Simulation summary

Formula & Symmetry & Theory & Mean atomic volume [Å³ per atom] & experiment \\
\hline
Co8FIO31S7 & Cm, No. 8 & r2SCAN+U & 11.7 & - \\
Mn8Sb16O33 & P1 & r2SCAN+U & 16.1 & - \\
CuZn2AlS4 & I-42m & r2SCAN meta-GGA & 19.0 & - \\
cesium zirconium nitride (CsZr5N6) & P-3m1, No. 164 & r2SCAN+rVV10 & 13.7 & - \\
Pd-Cu-Ag compound Pd2CuAg & P4/mmm, No. 123 & r2SCAN meta-GGA & 14.7 & - \\
CdGe2Li4Se5Te2 & P1, No. 1 & r2SCAN+rVV10 & 25.6 & - \\
As3C14Cs2 & P-1, No. 2 & r2SCAN+rVV10 & 18.9 & - \\
tungsten osmium carbide (W3OsC2) & P-6m2, No. 187 & r2SCAN meta-GGA & 12.0 & - \\
Hf3GaPb2B3 & P321 & DFT (PBEsol) & 16.2 & - \\
zinc tantalum oxide (Zn4Ta2O9) & Pbcn, No. 60 & r2SCAN meta-GGA & 11.0 & - \\
magnesium platinum oxide (MgPt3O6) & Cmmm, No. 65 & r2SCAN meta-GGA & 11.2 & - \\
LiTi3O2 & P63/mmc & r2SCAN meta-GGA & 11.9 & - \\
cesium palladium aluminum germanide (Cs2Pd4Al3Ge2) & P-3m1, No. 164 & r2SCAN+rVV10 & 24.7 & - \\
Mn3Ni4O24ScTi8 & R3, No. 146 & r2SCAN meta-GGA & 10.4 & - \\
cesium palladium sulfide (CsPd15S2) & P-3, No. 147 & r2SCAN meta-GGA & 18.4 & - \\
gallium titanium oxide (GaTi15O32) & Pm, No. 6 & r2SCAN+U & 11.5 & - \\
Cu2SiO3 & P63/mmc & HSE06 hybrid DFT & 21.8 & - \\
BNTa2 & Cmcm, No. 63 & r2SCAN meta-GGA & 10.9 & - \\
La2SSb & R-3m, No. 166 & r2SCAN+rVV10 & 29.8 & - \\
ZrSn2O6 & Cmmm & HSE06 hybrid DFT & 12.3 & - \\
copper gallium aluminum telluride (Cu2GaAlTe4) & Pmn2_1, No. 31 & r2SCAN+rVV10 & 27.0 & - \\
titanium telluride (Ti23Te10) & C2/m, No. 12 & DFT (PBEsol) & 19.1 & - \\
AsCuSe2 & Cmc2_1, No. 36 & r2SCAN+rVV10 & 23.1 & - \\
FHSSi & Pm, No. 6 & r2SCAN+rVV10 & 16.9 & - \\
Sr-Pd-Be compound SrPd3Be2 & P6/mmm, No. 191 & r2SCAN meta-GGA & 15.7 & - \\
tungsten molybdenum selenide (W2MoSe6) & P6_3/mcm, No. 193 & r2SCAN+rVV10 & 21.0 & - \\
C4NTi4W & C2/m, No. 12 & r2SCAN meta-GGA & 10.0 & - \\
zirconium tin nitride (Zr11Sn2N10) & R-3m, No. 166 & r2SCAN meta-GGA & 13.5 & - \\
thorium gold aluminum silicide (ThAu2AlSi) & P4/nmm, No. 129 & r2SCAN meta-GGA & 19.6 & - \\
Mg(OH)F & Pnma & r2SCAN meta-GGA & 9.0 & volume 9.10 Å³/atom (diffraction) \\
niobium selenide (Nb2Se) & P4/nmm, No. 129 & r2SCAN meta-GGA & 19.6 & Nb2Se (C2/m): volume 18.51 Å³/atom (diffraction) \\
AgTeO3 & R3 & r2SCAN meta-GGA & 14.5 & - \\